Computed values

AsIn<sub>3</sub>P<sub>2</sub> in No. 115, P-4m2 chemical order, 44% hetero-pairs by PET-OMAD-S (machine-learned potential) -> energy of formation -0.20 eV per atom
As<sub>4</sub>B<sub>5</sub>N in No. 160 by GFN1-xTB (tight binding) -> volume 11.8 Å³ per atom
MgS (magnesium sulfide) in No. 186, starting from the P63mc structure by DFT-PBEsol -> elastic constant C33 93.85 GPa, elastic constant C44 15.95 GPa, Poisson's ratio (Hill average) 0.359, longitudinal speed of sound in a polycrystal 6.310 km/s, transverse speed of sound in a polycrystal 2.961 km/s, elastic Debye temperature 351.3 K
FeO<sub>6</sub>RuSr in No. 163, under biaxial strain of -4.5% in the (0001) plane by hybrid DFT (HSE06) -> computed band gap 1.81 eV
Fr2NiH4 in I4/mmm, on the lattice of Fr2PtH4 by PET-MAD-S 1.6 (machine-learned potential) -> bulk modulus 9 GPa
ordered BaZn<sub>3.5</sub>Cd<sub>0.5</sub> in No. 115, uniaxially strained by +2% along [110], zero transverse strain by DFT (r2SCAN) -> density of states within about 0.2 eV of the Fermi level 0.669 states/eV per atom, energy relative to the unstrained cell 1.230 meV/atom, uniaxial stress, positive in tension 0.905 GPa
AlB<sub>2</sub>N<sub>3</sub> in No. 12, at p = 1 GPa by vdW-DF -> volume 10.7 Å³ per atom
Ti6NiPt in Pm-3 by PET-OMat-S (machine-learned potential) -> longitudinal speed of sound in a polycrystal 5.384 km/s, transverse speed of sound in a polycrystal 2.682 km/s, elastic Debye temperature 358.8 K
KAg2PCl6 in R3 by M06-HF -> computed band gap 9.21 eV
Hg<sub>2</sub>SO<sub>4</sub> (mercurous sulfate) in No. 13, biaxially strained by +2.4% in the (001) plane, cell otherwise fixed by DFT (LDA) -> computed band gap 1.65 eV
BaPb3 in R-3m, +1.5% uniaxial strain along [0001] by DFT (r2SCAN) (remark: doubtful) -> energy relative to the unstrained cell 1.247 meV/atom
Ag<sub>2</sub>CO<sub>3</sub> (silver carbonate) in No. 11, uniaxially strained by -1.5% along [100] by hybrid DFT (HSE06) -> computed band gap 1.90 eV [experiment: unstrained Ag2CO3 (monoclinic, P21/m): band gap 2.5 eV]
Al<sub>4</sub>CdSb<sub>4</sub>Se in No. 160 by SevenNet-0 (machine-learned potential) (remark: without LO-TO splitting) -> top optical phonon 322 cm⁻¹
CdTiN2 in Pna21, on the lattice of ZnTiN2 by DFT-PBEsol -> hole mass (harmonic mean over directions) 1.459 m_e
InSbSe<sub>4</sub> in No. 12 by rVV10 -> energy of formation -0.19 eV per atom
ordered Sc<sub>0.2</sub>In<sub>0.6</sub>Al<sub>0.2</sub>N in No. 44, biaxially strained by +3% in the (001) plane, cell otherwise fixed by hybrid DFT (HSE06) -> mean distance to the nearest neighbour 2.117 Å, shortest distance from N to its first shell of neighbours 1.993 Å, longest distance from N to its first shell of neighbours 2.199 Å
C<sub>3</sub>NbTa<sub>2</sub>V in No. 160 by DFT (r2SCAN) -> energy of formation -0.63 eV per atom
Au<sub>4</sub>Mo in No. 12 by MACE-MPA-0 (machine-learned potential) -> energy of formation 0.26 eV per atom
AlO<sub>6</sub>Sn<sub>2</sub>Ta in No. 225 by hybrid DFT (HSE06) -> onset of strong absorption (10 per μm) 3.323 eV, reflectance at 589 nm 20.91 %, refractive index at 589 nm 2.685, refractive index at 193 nm 2.493, extinction coefficient at 193 nm 2.850
CoIrTi<sub>4</sub> in No. 123, strained +3.6% in shear between [100] and [001] by SevenNet-0 (machine-learned potential) -> energy relative to the unstrained cell 2.834 meV/atom, shear stress 1.677 GPa
Pd<sub>2</sub>Pt<sub>2</sub>Si in No. 65 by RPA@r²SCAN -> energy of formation -0.42 eV per atom
CoFe<sub>3</sub>NiPt in No. 6 by DFT-PBEsol -> density of states within about 0.2 eV of the Fermi level 0.836 states/eV per atom, spin polarisation near the Fermi level -45.23 %, largest spin moment on one atom 2.671 μB
CdTiO<sub>3</sub> (cadmium titanate) in No. 140 by DFT (r2SCAN) -> volume 11.1 Å³ per atom [experiment: CdTiO3 (Pna21): volume 11.03 Å³/atom (diffraction)]
InLu<sub>3</sub>Mg<sub>2</sub> in No. 65 by DFT (r2SCAN) -> energy of formation -0.25 eV per atom